Calculated properties

BN in F-43m | DFT (PBE) (remark: without LO-TO splitting) | top zone-centre optical mode: 1028 cm⁻¹ [observed: highest zone-centre phonon 1056 cm⁻¹ (zinc blende (cubic), Raman scattering)]
Sn5Ge3Si2 in Cm | PET-OMat-S (machine-learned potential) (remark: without LO-TO splitting) | top zone-centre optical mode: 340 cm⁻¹
Sc2InAlN4 in P2/m, -1.5% biaxial strain in the (001) plane, other dimensions held | DFT-LDA (remark: without LO-TO splitting) | top zone-centre optical mode: 722 cm⁻¹
HfSSe in C2/m, +2.25% shear strain between [010] and [001] | PBE+D3(BJ) (remark: without LO-TO splitting) | top zone-centre optical mode: 309 cm⁻¹
SnSi7 in P-43m, +1% biaxial strain in the (001) plane | revPBE (remark: without LO-TO splitting) | top zone-centre optical mode: 461 cm⁻¹
wurtzite HgTe | r2SCAN meta-GGA (remark: without LO-TO splitting) | top zone-centre optical mode: 134 cm⁻¹ [observed: HgTe (zinc blende, F-43m): highest zone-centre phonon 116 cm⁻¹ (film, 1.5 K, resonant Raman scattering)]
aluminum gallium nitride (AlGaN2) in P3m1 | DFT (PBE) (remark: without LO-TO splitting) | top zone-centre optical mode: 684 cm⁻¹
titanium vanadium oxide (TiVO4) in Pc | PET-OMat-S (machine-learned potential) (remark: without LO-TO splitting) | top zone-centre optical mode: 756 cm⁻¹
FeCoPtPd intermetallic in Pmmm | MACE-MPA-0 (machine-learned potential) (remark: without LO-TO splitting) | top zone-centre optical mode: 200 cm⁻¹
hafnium niobium nitride (Hf4NbN5) in I4/mmm | PET-MAD-S 1.6 (machine-learned potential) (remark: without LO-TO splitting) | top zone-centre optical mode: 572 cm⁻¹
Hf2SnSiO8 in I-4m2 | DFT (PBE) (remark: without LO-TO splitting) | top zone-centre optical mode: 913 cm⁻¹
defect chalcopyrite ZnGa2Se4, +1% biaxial strain in the (001) plane | DFT (PBEsol) (remark: without LO-TO splitting) | top zone-centre optical mode: 250 cm⁻¹ [observed: unstrained ZnGa2Se4 (I-4): highest zone-centre phonon 259 cm⁻¹ (room-temperature Raman)]